Computed values

Formula, Symmetry, System, Functional, Result, expt.
SiO₂, P6₂22, [0001] axis strained uniaxially by +1.2%, r2SCAN, theoretical band gap 6.3 eV, "unstrained SiO2 (hexagonal, P3121): band gap = 8.9 eV (direct)"
C₁₈H₁₆Cl₂N₄O₂S₂, P1̄, -, r²SCAN+D3(BJ), volume 11 Å³ per atom, "volume = 11.07 Å³/atom (300 K, diffraction)"
TiNi6Si, P4/mmm, -, BLYP, formation energy -0.4 eV per atom, -
Co₃RuNi₄Si₄, P1̄, ε_biax = -2% in the (100) plane, HSE06, theoretical band gap 0.0 eV, -
Co₃PdPt₂, Amm2, moments aligned ferromagnetically, vdW-DF2, net magnetic moment 1.1 μB per atom, -
KClF₆, R3̄m, -, HSE06, volume 16 Å³ per atom, -
hemusite (Cu₆SnMoS₈), -, applied [110]–[001] shear of +3.6%, r2SCAN, mean electron effective mass 0.22 electron masses, -
wurtzite MgTe, -, applied [11̄00]–[112̄0] shear of +5.4%, HSE06, theoretical smallest direct gap 3.177 eV; hole mass (harmonic mean over directions) 0.538 m_e; energy relative to the unstrained cell 3.949 meV/atom; shear stress 0.697 GPa, "unstrained MgTe (β, wurtzite, P63mc): band gap = 3.49 eV (direct)"
Sc₃SbIn₂F₁₄, Imm2, at 15 GPa, PBEsol, volume 13 Å³ per atom, -
GdGaO₃, Pm3̄m, fixed LaGaO₃ cell, PBEsol, largest spin moment on one atom 6.778 μB; median energy of the optical transitions 6.856 eV, -
MgErIr₄, F4̄3m, -, HSE06, volume 17 Å³ per atom, -
MgTiIrAl, F4̄3m, -, LDA, volume 14 Å³ per atom, -